Simulation summary

formula  space group  case  theory  formation energy [eV per atom]  lab value
CoIBr  I2₁2₁2₁  -  r2SCAN  -0.46  -
NaSO₃F·H₂O  P2₁  -  r2SCAN+rVV10  -1.63  -
Cr₂SiO₆  P4₂/mnm  -  r2SCAN+U  -2.34  -
Hf2MnIr  Cmcm  -  r2SCAN  -0.61  -
Pt₂UB  P6₂22  -  r2SCAN  -0.75  -
Gd4CH2Se3  P63/mmc  -  PBE  -1.30  -
InLa₂Se₄Br  Pbam  -  r2SCAN  -1.79  -
FeRbF₄  P4/mbm  -  r2SCAN  -2.82  -
KCuThSe3  Cmcm  -  r2SCAN+rVV10  -1.53  -
ordered CN₂Te₀.₅S₀.₅  P2₁/m  -  r2SCAN+D4  0.42  -
Ga₃Co₂U₃  Cmcm  -  r2SCAN  -0.15  -
In₂RhRuCa₂  P2₁/m  no spin  r2SCAN  -0.37  -
Pd₆YLa  Fm3̄m  -  r2SCAN  -0.85  -
PdLi₅  P6₃22  -  r2SCAN  -0.16  -
Ta₂PbO₆  R3̄m  -  r2SCAN  -2.77  -
AlTlTe₂  I4/mcm  -  HSEsol  -0.54  -
TaTlF₆  R3̄m  -  r2SCAN  -3.20  -
OsLiO₄  C2/m  -  r2SCAN  -1.31  -
AgLiTe₂F₁₀  P1̄  -  r2SCAN+D4  -2.25  -
GaBaSiH  P3m1  -  PBE  -0.43  -
Fe₅ZnO₈  Pmma  -  r2SCAN+U  -1.67  -
W₂Ta₃Si₃C  P6₃/mcm  -  PBE  -0.45  -
TaBS  R3m  -  r2SCAN+rVV10  -1.06  -
ZrAl₂MgN₄  I4̄  -  r2SCAN  -1.46  -
V₃Be₂F₁₃  R3̄m  -  r2SCAN+U  -3.27  -
CoTaGe  Pnma  -  r2SCAN  -0.36  -
SiIBr₂  C2/m  -  r2SCAN+D4  -0.69  -
InMnNi₂  I4/mmm  -  r2SCAN  -0.21  InMnNi2 (Fm-3m): formation enthalpy -98 kJ/mol (give or take 0.021, by direct reaction calorimetry)
Cu₂PbSrO₄  I4mm  -  r2SCAN  -1.39  -
C2N4S2  C2/m  -  r2SCAN+D3  0.37  -
HfCaF₆  P3  -  r2SCAN  -4.08  -
Os₂NaSi₂  I4/mmm  -  r2SCAN+rVV10  -0.19  -